Simulation summary

compound, space group, system, theory, remark, high-frequency dielectric constant ε_∞, lab value
w-InN, -, -, HSE06+D3, -, 6.94, "electronic permittivity 8.4 (wurtzite, 300 K)"
B1 RbCl, -, -, RPBE, -, 2.14, "electronic permittivity 2.19 (rock-salt, square of optical refractive index)"
antifluorite Mg2Ge, Fm-3m, -, HSE06+D3, -, 12.8, electronic permittivity 13.9
rynersonite (CaTa2O6), -, on the r2SCAN structure, r2SCAN with independent particles and r2SCAN's gap, -, 4.71, -
TbPO4, I41/amd, -, DFT (PBEsol), -, 3.36, -
CaSi2B2O8, Pnma, -, revPBE+D3, -, 2.83, -
SrGa2S4, "Fddd, No. 70", -, HSE06+D3, -, 4.85, -
Bi2O2Se, "I4/mmm, No. 139", on the r2SCAN structure, r2SCAN with independent particles and G0W0's gap, -, 10.2, "electronic permittivity 13.3 (single crystal, in the basal plane, infrared reflectivity fit)"
CdCl2-type NiI2, -, on the r2SCAN+U+rVV10 structure, r2SCAN+U+rVV10 with independent particles and HSE06's gap, -, 5.69, -
rhombohedral B4C, -, -, B3LYP, -, 7.10, -
Ba(N3)2, "P21/m, No. 11", -, DFT (r2SCAN), -, 2.93, -
rock-salt NaF, -, -, DFT (PBE), -, 1.86, electronic permittivity 1.75
AgI, "F-43m, No. 216", -, r2SCAN+D3, -, 4.70, electronic permittivity 4.72 (zinc blende)
zabuyelite (Li2CO3), -, -, PBE0, -, 2.27, -
rock-salt BaSe, "Fm-3m, No. 225", -, DFT (PBE), -, 5.23, electronic permittivity 4.97 (rock-salt)
CaCuP2O7, "P21/c, No. 14", -, HSEsol, -, 2.85, -
rhombohedral KIO3, -, -, BLYP, -, 3.14, -
C, "Fd-3m, No. 227", -, revPBE+D3, -, 5.85, electronic permittivity 5.9 (diamond)
chalcopyrite ZnSiAs2, -, -, DFT (PBEsol), -, 13.0, electronic permittivity 10.308 (in the basal plane)
rutile TiO2, P42/mnm, -, RPBE, -, 7.81, electronic permittivity 6.34 (average over crystal directions)
rutile MnF2, "P42/mnm, No. 136", -, hybrid DFT (HSE06), -, 2.28, "electronic permittivity 2.25 (rutile, single crystal, along c, infrared reflectivity)"
KDP-type NH6AsO4, -, -, RPBE, -, 2.43, -
zinc-blende ZnSe, F-43m, on the r2SCAN structure, r2SCAN with independent particles and r2SCAN's gap, -, 6.55, electronic permittivity 6.2
perovskite RbCoF3, -, on the r2SCAN+U structure, r2SCAN+U with independent particles and r2SCAN+U's gap, -, 2.48, electronic permittivity 2.18 (infrared reflectivity fit)
scheelite-type PbWO4, "I41/a, No. 88", -, PBE+D3, D3 may have made this false, 4.84, "electronic permittivity 4.3 (single crystal, in the basal plane, 293 K, infrared reflectivity oscillator fit)"
spinel CdCr2O4, -, on the r2SCAN+rVV10 structure, hybrid DFT (HSE06), on the structure from r²SCAN+rVV10, 4.45, "electronic permittivity 4.6 (cubic spinel, single crystal, infrared reflectivity fit)"
rock-salt KBr, "Fm-3m, No. 225", -, r2SCAN+rVV10, -, 2.49, "electronic permittivity 2.432 (at 589 nm, at sodium D line, not extrapolated to infinite wavelength)"
CuN3, I41/a, -, hybrid DFT (HSE06), -, 3.03, -
cubic NaClO3, -, on the r2SCAN+rVV10 structure, DFT (r2SCAN), -, 2.36, "electronic permittivity 2.26 (square of refractive index, labelled sodium D line)"
wakefieldite (YVO4), -, -, revPBE, -, 4.16, -
tetragonal CdP2, -, -, DFT (LDA), -, 10.4, "CdP2 (tetragonal): electronic permittivity 7.7 (single crystal, along c, 300 K, infrared reflectivity oscillator fit)"
Bi4O3(BO3)2, "P21/c, No. 14", -, BLYP, -, 5.25, -